crystal, space group, case, functional, remark, result, experiment
Nb₃MoAl₄, Amm2, -, PBEsol, -, density of states within about 0.4 eV of the Fermi level 0.722 states/eV per atom; energy relative to the I4mm order -1.336 meV/atom, -
MnCo₆Ga₆, Immm, -, PBEsol, -, density of states within about 0.4 eV of the Fermi level 1.050 states/eV per atom; spin polarisation near the Fermi level -57.98 %; largest spin moment on one atom 3.428 μB, -
Y3IrCuNiAl3, P-62m, -, LDA, -, density of states within about 0.4 eV of the Fermi level 0.788 states/eV per atom, -
AgNiF₄, P2₁/c, ↑↑ spin arrangement, PBEsol, -, density of states within about 0.4 eV of the Fermi level 0.459 states/eV per atom; spin polarisation near the Fermi level 24.10 %; largest spin moment on one atom 1.176 μB, -
Hf3TiSe8, R-3m, -, rev-vdW-DF2, -, density of states within about 0.4 eV of the Fermi level 0.199 states/eV per atom, -
WCu₃, Pmmn, at the lattice parameters of WNi₃, LDA, -, density of states within about 0.4 eV of the Fermi level 0.749 states/eV per atom, -
SrPtPb, P213, "+3% biaxial strain in the (001) plane, other dimensions held", r2SCAN, -, "density of states within about 0.4 eV of the Fermi level 0.481 states/eV per atom; energy relative to the unstrained cell 16.77 meV/atom; mean in-plane stress, positive in tension 2.818 GPa", -
Ge2Si11C, Imm2, +1.6% biaxial strain in the (100) plane, PBEsol, -, "density of states within about 0.4 eV of the Fermi level 0.083 states/eV per atom; energy relative to the unstrained cell 5.927 meV/atom; mean in-plane stress, positive in tension 3.108 GPa", -
BaMgZnGa2, C2, -, vdW-DF-cx, -, density of states within about 0.4 eV of the Fermi level 0.454 states/eV per atom, -
WSi₂, Pnma, -, HSE06, -, density of states within about 0.4 eV of the Fermi level 0.068 states/eV per atom, -
Cr₂Se₃, P3̄1c, "(0001) biaxial strain, ε = +3%", vdW-DF2, -, density of states within about 0.4 eV of the Fermi level 0.266 states/eV per atom; spin polarisation near the Fermi level 83.61 %; largest spin moment on one atom 2.983 μB, "unstrained Cr2Se3 (R-3): ordered moment = 2.6 μB (for Cr, 6.5 K, quoted from the magnetic structure study of Adachi et al.)"
Nb6Pt7, R-3m, -, r²SCAN+rVV10, -, density of states within about 0.4 eV of the Fermi level 0.811 states/eV per atom, -
Sr₆AlGaO₂, P4/mmm, "P4/mmm ordering, 33% unlike pairs", LDA, -, density of states within about 0.4 eV of the Fermi level 0.712 states/eV per atom, -
VTi2Si3C6, P3m1, -2% uniaxial strain along [11-20], optB88-vdW, -, density of states within about 0.4 eV of the Fermi level 0.299 states/eV per atom, -
CrPtPdNi, P2/m, -, PBEsol, -, density of states within about 0.4 eV of the Fermi level 1.241 states/eV per atom; largest spin moment on one atom 2.814 μB, -
Ti₆RuTeSe, P6̄2c, -, r²SCAN+SOC, -, density of states within about 0.4 eV of the Fermi level 0.865 states/eV per atom; energy relative to the P-6 order 18.70 meV/atom, -
ScCu2Zn, Pm-3m, -, AM05, -, density of states within about 0.4 eV of the Fermi level 0.560 states/eV per atom, -
HfMn₂Ga₅, I4/mmm, spin-unpolarized, vdW-DF-cx, -, density of states within about 0.4 eV of the Fermi level 1.102 states/eV per atom, -
Mn₄P₃, C2/m, pressurized to 3 GPa, HSE06, -, density of states within about 0.4 eV of the Fermi level 0.343 states/eV per atom; spin polarisation near the Fermi level -25.58 %; largest spin moment on one atom 3.602 μB, -
IrGa, Pnma, -, PBEsol, -, density of states within about 0.4 eV of the Fermi level 0.488 states/eV per atom, -
Ta₂MoSi₅C₈, R3m, -, PBEsol, -, density of states within about 0.4 eV of the Fermi level 0.338 states/eV per atom, -
Hf₃TaSe₈, R3̄m, -, LDA, -, density of states within about 0.4 eV of the Fermi level 0.300 states/eV per atom, -
Ir₃Fe₃Ni, Cmcm, -, r2SCAN, doubtful, density of states within about 0.4 eV of the Fermi level 0.845 states/eV per atom; largest spin moment on one atom 2.989 μB, -
NpCo2, R-3m, -, r2SCAN, "doubtful: the cells may be in different spin or electronic states, so their differences needn't come from the stated change", density of states within about 0.4 eV of the Fermi level 1.242 states/eV per atom; spin polarisation near the Fermi level -36.31 %; largest spin moment on one atom 3.917 μB, "NpCo2 (cubic Laves phase (MgCu2 type), Fd-3m): ordered moment = 0.5 μB (for Np, neutron diffraction or Mössbauer)"